Ca3Ni2Ga4 (C2/m) by PET-OMat-S (machine-learned potential) => wavenumber of the lowest-lying optical phonon at the Brillouin zone centre (negative if imaginary) 52.64 cm-1
GaNa3F6 (#148), neutral F_i defect, periodic cell with 30 atoms by r²SCAN-L => net spin magnetic moment per cell 1 μB, largest local spin magnetic moment μ_spin 0.548 μB
Ga3In5Te2Se6 (#156), neutral In_Se defect (site 5 of 6), relative to the pure elements, supercell of 48 atoms by rVV10 => defect formation energy 1.96 eV
Cd5SSe2Te2 (#8) by PET-MAD-S 1.6 (machine-learned potential) => compression modulus 45 GPa
Mo3Nb2Se10 (#8) by r²SCAN+D3(BJ) => average spacing between neighboring layers 6.398 Å
PtNbGe (0 1 0) (#11), d_slab = 5.8 Å by hybrid DFT (HSE06) => calculated bandgap energy 0.00 eV [experiment: bulk PtNbGe (Pnma): band gap 0 eV (metallic, no gap)]
Mo3As2P (#155) by SevenNet-l3i5 (machine-learned potential) => compression modulus 163 GPa
Sn2PtTi6 (#189), neutral Ti_i defect, periodic cell with 27 atoms by HLE17 => near-Fermi-level density of states (DOS, window half-width ≈ 0.4 eV) 1.262 states/eV per atom
TiMoNi4Si9 (Cm), Cu substituting for Ni (site 4 of 4), 1 in 12 by DFT (LDA) => near-Fermi-level density of states (DOS, window half-width ≈ 0.4 eV) 0.433 states/eV per atom
Ni2KSb2P2 (#71) by MACE-MPA-0 (machine-learned potential) => ΔHf -0.25 eV/atom
SrAu2Ga2 (P4/nmm), neutral Au vacancy (4-fold site), 30-atom cell, from the pure elements by PET-OMat-S (machine-learned potential) => defect formation energy 0.94 eV
Ni4Pd2FeMn (#25), Cd_Pd defect (next to 2 Fe, 2 Mn, 6 Ni and 2 Pd), 1/8 substitution by GAM => near-Fermi-level density of states (DOS, window half-width ≈ 0.4 eV) 0.728 states/eV per atom, spin polarisation in the vicinity of the Fermi level -55.07 %, net spin magnetic moment per cell 39.33 μB, largest local spin magnetic moment μ_spin 3.696 μB
Ag4CdGe2S7 (Cc), Ni substituting for Ag (site 4 of 4), 1 in 8 by DFT-PBEsol => net spin magnetic moment per cell 1 μB, largest local spin magnetic moment μ_spin 0.644 μB
Ca2Pt3Zn (R-3m), neutral Ca vacancy, 24-atom cell, from the pure elements by r²SCAN+SOC => defect formation energy 2.17 eV
In6Pt4Ba (1 0 0) (#121), d_slab = 10.6 Å by HISS => WF 4.25 eV
CoSr2B2O6 (#12), Lu_Sr defect, 1/6 substitution by DFT (r2SCAN) (remark: not the ground state) => net spin magnetic moment per cell 8 μB, largest local spin magnetic moment μ_spin 2.482 μB
CoZr2S4 (0 1 0) (#8), d_slab = 3.6 Å by HSE12s => largest local spin magnetic moment μ_spin 1.938 μB
CuSc3O6 (#2) by MACE-MPA-0+D3(BJ) (machine-learned potential) => average volume per atom 11.0 Å³/atom
MnSc2Mg (#123), neutral V_Mg defect, periodic cell with 32 atoms by hybrid DFT (HSE06) => near-Fermi-level density of states (DOS, window half-width ≈ 0.4 eV) 0.642 states/eV per atom, spin polarisation in the vicinity of the Fermi level -22.43 %, net spin magnetic moment per cell 22.8 μB, largest local spin magnetic moment μ_spin 3.835 μB
Ba2TiSe4 (I4/mmm), (100) surface, 7.4 Å film by hybrid DFT (HSE06) (remark: doubtful: the cell's symmetry or starting geometry may have kept it from a lower structure) => VBM depth below vacuum 4.47 eV
AlGa2Sb3 (#157), Sn_Sb defect (next to 4 Ga), 1/18 substitution by DFT (r2SCAN) => cell parameter a 7.503 Å, c-axis lattice parameter 7.144 Å, doped-site bond distance d_avg, averaged over the 4 nearest neighbours 2.619 Å, volume change per atom -0.045 %
VTi3HfN5 (#160), Mn_V defect, 1/4 substitution by r²SCAN+rVV10 (remark: doubtful: the cells may be in different spin or electronic states, so their differences needn't come from the stated change) => near-Fermi-level density of states (DOS, window half-width ≈ 0.4 eV) 0.423 states/eV per atom, net spin magnetic moment per cell 8.95 μB
ZnLiNaTe2 (#156) by PET-MAD-S 1.6 (machine-learned potential) => modulus of rigidity (Hill average) 16.18 GPa, modulus of elasticity (Hill average) 40.44 GPa, C11 60.47 GPa, C12 19.14 GPa, C13 11.97 GPa, C33 41.60 GPa
ZnCaBa4 (1 1 0) (#123), d_slab = 8.7 Å by PET-OMat-S (machine-learned potential) => specific surface energy 0.25 J/m²
WUB4 (#65), Hf_U defect, 1/4 substitution by HSE12 (remark: doubtful) => net spin magnetic moment per cell 5.381 μB
NiSiP2 (P3m1), (11-20) surface, 6.9 Å film by DFT (r2SCAN) => average nearest-neighbor distance 2.178 Å, distance between the top and bottom atomic planes of the slab 5.715 Å, min. internuclear distance 2.119 Å
Cu2Co5Ru (#187), Au_Cu defect, dopant: Au, 25% by DFT (r2SCAN) => cell parameter a 2.568 Å, c-axis lattice parameter 16.67 Å, doped-site bond distance d_avg, averaged over the 12 nearest neighbours 2.721 Å, volume change per atom 4.108 %
GaAl2In3P6 (#8) by GFN1-xTB (tight binding) => average volume per atom 23.8 Å³/atom
Rb2CaZn2Se4 (C2/m), (010) surface, 8.2 Å film by DFT (LDA) (remark: doubtful: it includes the strain energy of another functional's geometry) => specific surface energy 0.57 J/m²
AlCrGa2O6 (#146) by SevenNet-l3i5 (machine-learned potential) => average volume per atom 9.8 Å³/atom
Au2Nb (#191) by hybrid DFT (HSE06) => near-Fermi-level density of states (DOS, window half-width ≈ 0.2 eV) 0.236 states/eV per atom, mean Fermi velocity ⟨vF⟩ 7.569 10⁵ m/s
AlPt2Y (11-20) (#194), d_slab = 10.8 Å by DFT (r2SCAN) => near-Fermi-level density of states (DOS, window half-width ≈ 0.2 eV) 0.467 states/eV per atom